CaPtH2 [R-3m] by PBEsol -> bulk elastic modulus 54 GPa
HfNbPd4 [Pmmm, orthorhombic] by r2SCAN+SOC -> ΔH_f -0.61 eV/atom
Ca3SiO [Imma, orthorhombic] by PBEsol -> volume per atom 20.3 Å^3/atom; vs observed: Ca3SiO (Pnma): volume = 20.98 Å³/atom (diffraction)
chalcostibite CuSbS2 [Pnma], -0.8% uniaxial strain along [010] by MACE-MPA-0 (machine-learned potential) -> lowest optical phonon frequency at Γ (imaginary shown as negative) 31.30 cm^-1
Au4In2Sn3BiSb2 [I-42m, tetragonal] by MACE-MPA-0 (machine-learned potential) (remark: without LO-TO splitting) -> maximum zone-center phonon frequency (no LO-TO splitting) 131 cm^-1
CuF3 [C2/m, monoclinic], (001) in-plane biaxial strain of -2.4%, no out-of-plane cell relaxation by PBEsol+D3(BJ) -> magnetic moment 0.50 μB per atom
MgCuZnCdSe4 [I-4, tetragonal] by r2SCAN -> a-axis length 5.823 angstrom, lattice parameter c 11.52 angstrom, density ρ 4.944 g/cm^3, ⟨d_NN⟩ 2.459 angstrom, shortest Se nearest-neighbour distance 2.402 angstrom, maximum distance from Se to its first-shell neighbors 2.638 angstrom
antifluorite K2O [Fm-3m, cubic] by r2SCAN -> computed bandgap 2.24 eV
Nb4Mo [I4/m, tetragonal] by PBEsol+SOC -> density of states N(E) averaged over approximately E_F ± 0.2 eV 1.166 states/eV per atom
AgLiHgSiS4 [I-4, tetragonal] by r2SCAN -> directionally averaged hole effective mass (harmonic mean) 1.330 m_e
RbBaAs [P63/mmc] by GW (G0W0 from HSE06) -> computed bandgap 1.50 eV
Li4OBrI [I4mm, tetragonal] by r2SCAN -> computed bandgap 5.18 eV
Pb4Se2STe [Cm, monoclinic] by PET-MAD-S 1.6 (machine-learned potential) -> polycrystalline transverse sound velocity 1.676 km s⁻¹, Debye temperature derived from elastic moduli 178.8 K
GeSi5 [I-4m2, tetragonal] by B1WC -> computed E_g^dir 1.291 eV
Cs2SbOF5 [I4mm, tetragonal] by r2SCAN (remark: without LO-TO splitting) -> maximum zone-center phonon frequency (no LO-TO splitting) 794 cm^-1
YCoSi [P4/nmm] by PBEsol -> ΔH_f -0.82 eV/atom
L10 FePt [P4/mmm, tetragonal], pressurized to 6 GPa by MACE-MPA-0 (machine-learned potential) (remark: without LO-TO splitting) -> maximum zone-center phonon frequency (no LO-TO splitting) 213 cm^-1
Mn2VAl3 [P4/mmm, tetragonal] by HSE06 (remark: doubtful) -> isotropic shear modulus μ (Hill approximation) 81.18 GPa, Hill Young's modulus E_H 191.3 GPa, elastic stiffness c11 238.5 GPa, elastic stiffness c12 10.59 GPa, elastic stiffness c13 51.45 GPa, elastic stiffness c33 187.9 GPa
W3Al [Pm-3n, cubic] by PBEsol -> ν (Hill average) 0.264, v_L (polycrystal) 5.470 km s⁻¹, polycrystalline transverse sound velocity 3.098 km s⁻¹, Debye temperature derived from elastic moduli 413.8 K
LaAu4In [F-43m, cubic] by r2SCAN (remark: without LO-TO splitting) -> maximum zone-center phonon frequency (no LO-TO splitting) 186 cm^-1
RbLiGeF6 [P312] by PET-MAD-S 1.6 (machine-learned potential) -> volume per atom 15.4 Å^3/atom
BaCO3 [Ama2, orthorhombic] by r2SCAN -> ΔH_f -2.40 eV/atom; vs observed: BaCO3 (witherite, Pnma): formation enthalpy = -1219 kJ/mol (298 K)
double perovskite Sr2AlTaO6 [Fm-3m, cubic], pressurized to 8 GPa by r2SCAN -> computed E_g^dir 4.172 eV
Hf2S [P63/mmc, hexagonal], +1.2% equibiaxial strain in (10-10) by MACE-MPA-0 (machine-learned potential) -> lowest optical phonon frequency at Γ (imaginary shown as negative) 57.87 cm^-1
Nb3Ru [Fm-3m, cubic], pressurized to 10 GPa by PBEsol -> volume per atom 15.6 Å^3/atom
Ge2Y2S5 [P-3m1, trigonal] by HSE06 -> computed bandgap 1.40 eV
Zr2Al [Amm2, orthorhombic] by HISS -> computed bandgap 0.00 eV; vs observed: Zr2Al (phase not stated): band gap = 0 eV (metallic, no gap)
CsRbInBr5 [Pmmm, orthorhombic] by r2SCAN -> maximum phonon frequency at Γ (simulation cell) 195.2 cm^-1
TaNi6Cd [P4/mmm, tetragonal] by HISS+SOC -> computed bandgap 0.00 eV
Sc2AlN [P63/mmc, hexagonal] by HSE06 -> ΔH_f -1.23 eV/atom
HgGa4Bi4Te [R3m, rhombohedral], in the unit cell of HgGa4Sb4Te by PET-OMat-S (machine-learned potential) -> lowest optical phonon frequency at Γ (imaginary shown as negative) 11.66 cm^-1
W2S [P4/nmm, tetragonal] by r2SCAN+D3(BJ) -> computed bandgap 0.00 eV